DFT results

Q: What does optB88-vdW give for AlN4Y3 (Cm)?
A: The effective mass of electrons is 0.31 mₑ.

Task: estimate the PBEsol result for a two-dimensional crystal of HfSSe.
Answer: E_vac − E_CBM 5.06 eV

Task: estimate the LDA result for NiHI (P63/mmc) (on the lattice of VHI) (remark: doubtful).
Answer: electronic DOS in a window of about ±0.2 eV centered on the Fermi energy 0.649 states/eV per atom

Q: What does PBEsol give for half-Heusler PtSnTh (remark: doubtful)?
A: The m_h* (harmonic average over directions) is 0.323 mₑ.

Task: estimate the r2SCAN result for Ba2O6TiZr (P4/mmm).
Answer: E_f -3.49 eV atom⁻¹

Q: What does PET-OMat-S (machine-learned potential) give for HfNb2O9Pb3 (Cmmm) (-0.5% biaxial strain parallel to (001))?
A: The volume per atom is 14.0 Å3/atom.

Q: What does r2SCAN give for NbRu4TaTi2 (P4/mmm) (uniaxial strain ε = -1% along [110])?
A: The energy relative to the unstrained structure is 1.221 meV atom⁻¹ and the uniaxial stress (+ tensile, − compressive) is -2.519 GPa.

Task: estimate the PBE result for a sheet of Ge2SSe.
Answer: unit-cell parameter a 3.841 Å, mean nearest-neighbour distance 2.468 Å, distance between the outermost atomic planes 2.498 Å, minimum first-shell distance around S 2.400 Å and longest S bond length in the first coordination shell 2.520 Å

Task: estimate the PBEsol result for BaBiCeNaO6 (F-43m).
Answer: volume per atom 15.8 Å3/atom

Q: What does HSE06 give for FeH6Sn2 (Fm-3m) (fixed Pb2FeH6 cell)?
A: The calculated bandgap is 0.98 eV.

Q: What does PBE give for Ag4CaO4Sr (C2)?
A: The E_f is -1.17 eV atom⁻¹.

Q: What does r2SCAN give for Mg3SnSe2Te2 (Pmmm)?
A: The volume per atom is 25.3 Å3/atom.

Task: estimate the LDA result for a sheet of BiCl3 (on the lattice of YCl3).
Answer: calculated bandgap 3.28 eV

Q: What does PET-OMat-S (machine-learned potential) give for PrBi2O4I (P4/mmm) (at 16 GPa)?
A: The volume per atom is 16.6 Å3/atom.
In experiments on PrBi2O4I (P4/mmm) at ambient pressure, the volume is 18.94 Å³/atom (diffraction).

Q: What does PBE give for CCr2N (R-3m) (alternating spin-up and spin-down (11-20) planes)?
A: The electronic DOS in a window of about ±0.4 eV centered on the Fermi energy is 0.848 states/eV per atom, the maximum local spin moment is 1.692 μ_B and the energy difference ΔE relative to the ferromagnetically initialised solution is 8.34 meV per Cr atom.

Task: estimate the PBE+D3 result for Cl6Cs2CuLa (Fm-3m) (under 2 GPa).
Answer: volume per atom 28.9 Å3/atom

Task: estimate the MACE-MPA-0 (machine-learned potential) result for Ag2AuIn (Fm-3m) (under 12 GPa).
Answer: volume per atom 17.2 Å3/atom

Task: estimate the SevenNet-l3i5+D3(BJ) (machine-learned potential) result for AlO3Sc (R-3) (R3 configuration, 57% heteroatomic pairs).
Answer: ΔE relative to the R3c configuration 21.69 meV atom⁻¹

Task: estimate the PET-OMat-S (machine-learned potential) result for Na3Cr3GeO8 (P2/m) (remark: without LO-TO splitting).
Answer: highest Γ-point phonon frequency 565 cm⁻¹

Task: estimate the WC result for Bi2O6RuSc (R3).
Answer: electronic DOS in a window of about ±0.2 eV centered on the Fermi energy 0.427 states/eV per atom, electron spin polarization in an energy window around E_F -91.11 % and maximum local spin moment 0.721 μ_B

Q: What does Stillinger-Weber (force field) give for Cd6Se5Te (Cm)?
A: The isotropic shear modulus μ (Hill approximation) is 28.59 GPa, the aggregate Young's modulus Y (VRH) is 72.32 GPa, the ν_H is 0.265, the longitudinal wave velocity of the polycrystalline aggregate is 3.932 km s⁻¹, the transverse wave speed c_T in a polycrystalline solid is 2.224 km s⁻¹ and the Debye characteristic temperature from elastic data is 240.6 K.

Task: estimate the MACE-MPA-0 (machine-learned potential) result for cubic MgO6Pb2Te.
Answer: E_f -1.61 eV atom⁻¹

Task: estimate the PBE+D3(BJ) result for ordered SnS0.5Se1.5 (P-3m1).
Answer: volume per atom 24.7 Å3/atom

Task: estimate the HSE06@PBE result for Hf2O8SiSn (Pmmm).
Answer: calculated bandgap 4.13 eV

Task: estimate the r2SCAN result for AlMn2O6V (R3) (remark: not the ground state).
Answer: maximum local spin moment 3.827 μ_B

Q: What does PBEsol give for AlNb (Cmme) (fixed WAl cell)?
A: The electronic DOS in a window of about ±0.2 eV centered on the Fermi energy is 0.426 states/eV per atom and the average Fermi velocity is 5.619 10⁵ m/s.

Task: estimate the PBE result for a two-dimensional crystal of OSn.
Answer: E_vac − E_CBM 2.22 eV

Task: estimate the PET-MAD-S 1.6 (machine-learned potential) result for Re2TaV (P2/m) (remark: without LO-TO splitting).
Answer: highest Γ-point phonon frequency 251 cm⁻¹

Task: estimate the PBE0@PBE result for wurtzite SZn.
Answer: calculated minimum vertical band gap 4.359 eV
As measured, it has a band gap of 3.91 eV (2H, 2 K, gap at Gamma).

Q: What does PBEsol give for As3Sb (Pm) (+0.8% uniaxial strain along [001])?
A: The unit-cell parameter a is 4.151 Å, the b is 3.924 Å, the cell length c is 5.784 Å, the mass density is 6.132 g cm⁻³, the mean nearest-neighbour distance is 2.583 Å and the minimum first-shell distance around Sb is 2.716 Å.

Task: estimate the PBE result for CN4Zr5 (C2/m) (+2% biaxial strain parallel to (001)).
Answer: electronic DOS in a window of about ±0.2 eV centered on the Fermi energy 0.309 states/eV per atom, energy relative to the unstrained structure 15.14 meV atom⁻¹ and direction-averaged in-plane stress σ_ip (positive for tension) 9.321 GPa

Task: estimate the PBEsol result for Ta2Nb2WC5 (R-3m) (-2% biaxial strain in the (0001) plane).
Answer: volume per atom 10.6 Å3/atom